Simulation summary

HgIn2GeP4 [P-42m] by PBEsol => volume 23.8 Å³ per atom
rhombohedral Al2MnNiO6 [R3, No. 146] by r2SCAN+U => volume 9.0 Å³ per atom
rhombohedral MgHfB2O6 [R-3, No. 148] by r2SCANh => volume 9.7 Å³ per atom
tetragonal Al2CuLiSe4 [I-4, No. 82] by r2SCAN+rVV10 => volume 22.0 Å³ per atom
orthorhombic SiTeSe [I2_12_12_1, No. 24] by r2SCAN+rVV10 => volume 29.5 Å³ per atom
Pd2Pt5Bi [I4/mmm] by r2SCAN+rVV10 => volume 16.0 Å³ per atom
B11C12N9 [P-6m2] by r2SCAN => volume 9.5 Å³ per atom
tetragonal SnAl2HgSe2S4 [P-4, No. 81] by r2SCAN+rVV10 => volume 24.5 Å³ per atom
monoclinic La6AsS5 [C2/m, No. 12] by PBEsol => volume 25.1 Å³ per atom
orthorhombic Si7N8 [Imm2, No. 44] by r2SCAN => volume 11.8 Å³ per atom
cubic ruthenium oxide [Pa-3, No. 205] by r2SCAN => volume 9.5 Å³ per atom [observed: RuO2 (P42/mnm): volume = 10.46 Å³/atom (diffraction)]
hexagonal boron nitride [P6_3/mmc, No. 194] by r2SCAN => volume 9.3 Å³ per atom [observed: volume = 9.04 Å³/atom (diffraction)]
monoclinic Ba4KCsO5 [P2/m, No. 10] by r2SCAN+rVV10 => volume 22.8 Å³ per atom
orthorhombic zinc hydroxide fluoride [Cmc2_1, No. 36] by r2SCAN => volume 9.9 Å³ per atom [observed: Zn(OH)F (Pnma): volume = 9.38 Å³/atom (diffraction)]
LuGaAs2 [P3m1] by r2SCAN+rVV10 => volume 23.5 Å³ per atom
rhombohedral SnCo16Si15 [R3, No. 146] by r2SCAN => volume 10.8 Å³ per atom
monoclinic Al2CoMo3Ti2 [C2/m, No. 12] by r2SCAN => volume 14.9 Å³ per atom
Hg3Si4O8 [R-3m] by HSE06 => volume 22.8 Å³ per atom
monoclinic Ga3Be2Hg2Cu3Te10 [C2, No. 5] by r2SCAN+rVV10 => volume 27.3 Å³ per atom
monoclinic Mo5WSm6O18 [P2_1, No. 4] by r2SCAN+U => volume 12.8 Å³ per atom
orthorhombic WSr3N4 [Pmn2_1, No. 31] by r2SCAN+rVV10 => volume 19.2 Å³ per atom
MgZrAs2 [P-3m1] by r2SCAN => volume 20.9 Å³ per atom
cubic MoC [Fm-3m] by r2SCAN => volume 10.4 Å³ per atom
hexagonal Ni3Fe [P6_3/mmc, No. 194] by r2SCAN => volume 10.8 Å³ per atom [observed: Ni3Fe (Pm-3m): volume = 11.14 Å³/atom (diffraction)]
trigonal Pd3K4Se2 [P-3m1, No. 164] by r2SCAN => volume 26.3 Å³ per atom
tetragonal Ti2Hf4CsSi10Te2 [P-4m2, No. 115] by r2SCAN+rVV10 => volume 18.4 Å³ per atom
cubic Ni3U3Sb4 [I-43d, No. 220] by r2SCAN+rVV10 => volume 20.7 Å³ per atom
W2NiPt3 [Pmmn] by r2SCAN => volume 14.4 Å³ per atom
cubic La3Sb5O12 [I-43m, No. 217] by r2SCAN => volume 17.5 Å³ per atom
trigonal TlMoYB3 [P-3m1, No. 164] by r2SCAN => volume 13.5 Å³ per atom
monoclinic CuTl2AsO4 [P2_1, No. 4] by r2SCAN => volume 17.7 Å³ per atom
hexagonal GaRa3N3 [P6_3/m, No. 176] by r2SCAN => volume 25.2 Å³ per atom